Computed values

We ran PET-OMat-S (machine-learned potential) on V2Al (Cmcm) (at 9 GPa) and found that its volume is 13.3 Å³ per atom. When B2GaN2P (P3m1) is calculated with r2SCAN+rVV10, the volume is 10.7 Å³ per atom. We ran PBEsol on Li3PSe3Te (Cm) ((100) biaxial strain, ε = +1.5%) and found that its volume is 24.2 Å³ per atom. We ran r2SCAN on AgCuZn2 (Fm-3m) and found that its volume is 14.0 Å³ per atom. We ran r2SCAN on GaIr (Pnma) and found that its volume is 14.8 Å³ per atom. In experiments on GaIr (Pm-3m), the volume is 13.55 Å³/atom (diffraction). When Al2BiSb (I-42d) is calculated with r2SCAN, the volume is 30.8 Å³ per atom. We ran r2SCAN on MoCr2Al (Fm-3m) (remark: doubtful) and found that its volume is 13.7 Å³ per atom. We ran PBEsol on NbSi4V3Y4 (I-42m) and found that its volume is 18.9 Å³ per atom. When LaMgNO (P4/mmm) is calculated with PET-OMAD-S (machine-learned potential), the volume is 15.0 Å³ per atom. We ran PBEsol on Ti3C2V (P63/mmc) and found that its volume is 12.0 Å³ per atom. We ran PBEsol+D3 on MgSrZn4 (P6/mmm) and found that its volume is 19.4 Å³ per atom. We ran PET-OMat-S (machine-learned potential) on CuIr2Rh (P4mm) and found that its volume is 13.8 Å³ per atom.